DFT results

trigonal MgCd<sub>4</sub>Hg<sub>3</sub>Se<sub>8</sub> (space group P3m1, No. 156) by HSE06 → theoretical band gap 0.76 eV
rhombohedral CdHgZn<sub>2</sub>S<sub>4</sub> (space group R3m, No. 160), -4.5% strain along [11-20], no Poisson relaxation by HSE06 → theoretical band gap 1.60 eV
AgAsSnS4 (space group Imma) by HSE06 → theoretical band gap 0.96 eV
tetragonal KAlSe<sub>2</sub> (space group I4/mcm, No. 140) by LDA → theoretical band gap 2.94 eV
Ga2TeSe (space group R-3m), +1.5% shear strain between [11-20] and [1-100] by HSE06 → theoretical band gap 0.00 eV; vs experimental value: GaTe0.5Se0.5 (alloy, monoclinic, C2/m): band gap 1.8 eV (nanostructure, photoluminescence)
zinc-blende beryllium selenide, +0.8% equibiaxial strain in (110) by HSE06 → theoretical band gap 3.49 eV; vs experimental value: unstrained BeSe (F-43m): band gap 4.2 eV
triclinic Ru<sub>4</sub>Al<sub>3</sub>In<sub>9</sub> (space group P1, No. 1), +1.2% equibiaxial strain in (001) by HSE06 → theoretical band gap 0.28 eV
rhombohedral ZnCN<sub>2</sub> (zinc cyanamide) (space group R-3m, No. 166), -1.6% equibiaxial strain in (11-20) by r2SCAN → theoretical band gap 2.46 eV; vs experimental value: unstrained ZnCN2 (I-42d): band gap 4.32 eV (indirect gap)